First-principles data

Co₂Ta₃Nb₃S₁₂ [P321] by GGA-PBE (remark: doubtful: it includes the strain energy of another functional's geometry) => E_form -1.00 eV/atom
PtPdTe4 [P21/c], (001) surface, 6.6 Å film by GGA-PBE => calculated minimum vertical band gap 0.405 eV
InGaO₃ [Cm] by MACE-MPA-0+D3(BJ) (machine-learned potential) => volume 12.2 Å³ per atom; vs observed: InGaO3 (P63/mmc): volume = 11.42 Å³/atom (diffraction)
Ga6PAs5 [P3m1], neutral As vacancy (site 2 of 5), 36-atom cell by r2SCAN meta-GGA (remark: doubtful: the moment doesn't fit the electron count, so bands are partly filled on this k-mesh) => calculated energy gap between occupied and unoccupied states 0.000 eV
Pb3Si2C [I-4m2], (100) surface, 4.1 Å film by PW91 => E_vac − EF 4.41 eV
BaCa₂As₂ [Cmc2₁] by HSE06@PBE => calculated Eg 1.35 eV
NbCo₂SbS₂(100) [Pmn2₁], thickness t = 5.4 Å by GGA-PBEsol (remark: doubtful: the gap is so narrow that the bands may be crossed or inverted) => calculated Eg 0.08 eV
ordered Sn₀.₂₅Si₀.₂₅Ge₀.₅ [R3m], neutral interstitial oxygen (Oᵢ), 32 atoms/cell by GGA-PBEsol => maximum host-atom displacement 0.430 Å
body-centered cubic Au(110), thickness t = 11.5 Å by r2SCAN meta-GGA => E_vac − EF 5.08 eV; vs observed: Au (fcc, Fm-3m): work function = 5.37 eV ((110) face)
ZrTiGeSi₃(100) [C2], thickness t = 8.7 Å by GGA-PBEsol => E_vac − EF 4.10 eV
ordered Ga₀.₅Al₀.₅As [Cm], silicon substitutional on gallium (Si_Ga) (site 2 of 2), 1-in-9 replacement by PET-MAD-S 1.6 (machine-learned potential) => ΔE_sub 0.81 eV
Ga2NAs [R3m], (11-20) surface, 5.4 Å film by GGA-PBE => electron affinity 4.62 eV